Compound	Space group	Case	lab value	Method	Calculated lowest direct bandgap [eV]
rhombohedral AgBiSe2	R-3m	-	-	PBE0@PBE	1.678
ScCuSTe	Pmm2	-	-	r2SCANh	0.482
Mo4S7Se	Pm	+2.25% uniaxial strain along [010]	-	PBE+D3(BJ)	1.380
KSrLaWO6	F-43m	-	-	GW (G₀W₀@PBE)	3.800
ordered CdS$_{0.5}$Se$_{0.5}$	P$\bar{4}$m2	ε_[100] = -1%, uniaxial	-	PBEsol+D3	0.877
BaPbAsI	Pmm2	-	-	GW (G₀W₀@PBE)	1.679
Li2VNbO6	P4/m	-	-	GGA-PBEsol	0.978
ordered Mg$_{0.75}$Zn$_{0.25}$O	Cmmm	ε_[010] = -0.8%, uniaxial	-	GW (G₀W₀@PBE)	5.360
TiSi5C6	P3m1	-	-	GGA-PBE	1.403
Ba3GeO5	I4/mcm	-	-	GGA-PBE	2.845
beta-silicon tetrabromide	-	ε_[001] = +1.5%, uniaxial	-	HSE06 hybrid DFT	5.392
TaSbO$_5$	I4mm	pressure: 9 GPa	-	HSE06@PBE	3.880
germania (GeO$_2$)	Pccn	+1.5% (001) biaxial strain	unstrained GeO2 (rutile, P42/mnm): band gap = 4.68 eV	LAK	3.926
alpha-silicon nitride	-	-0.8% (10$\bar{1}$0) biaxial strain	unstrained Si3N4 (P31c): optical gap = 5.6 eV (powder, diffuse reflectance edge)	HSE06@PBE	6.078
Na2SiMoO6	#146	lattice fixed to that of Na2TiMoO6	-	HSE06 hybrid DFT	2.677
ordered Ge$_{1.5}$Si$_{1.5}$N$_4$	C2	+1% (010) biaxial strain	-	HSE06@PBE	4.221